Calculated properties

With PET-MAD (a learned potential that was trained on r2SCAN), at its own relaxed structure and not DFT's, we obtain for cubic La2O3 (Ia-3) a ΔH_f of -3.69 eV/atom. Experiment gives La2O3 (hexagonal, P-3m1) a formation enthalpy of -428.7 kcal/mol, or -3.718 eV/atom (298.15 K).
With OFR2, we obtain for zinc-blende CdTe (F-43m) a ΔH_f of -0.48 eV/atom. In the lab, it shows a formation enthalpy of -100.4 kJ/mol (experimental value from handbooks).
With r²SCAN, we obtain for rock-salt barium monoselenide (Fm-3m) a ΔH_f of -2.39 eV/atom. Experiment gives BaSe (Fm-3m) a formation enthalpy of -378.7 kJ/mol (single crystal, 298.15 K, re-evaluated early data, solution calorimetry).
Calculations on EuLi2GeS4 (I-42m) with r2SCAN+D3 yield a ΔH_f of -1.45 eV/atom.